Computed values

Calculations on Mo$_{Pd}$ in L12 PdCu$_{3}$ (1-in-8 replacement) with MS-B86bl yield a DOS within ~0.4 eV of E$_{F}$ of 0.511 states/eV per atom.
Experiment gives ZrS3 (P21/m) a band gap of 1.91 eV. Calculations on ZrS3 (P21/m) with HSE06+D3 yield a computed energy band gap of 1.98 eV.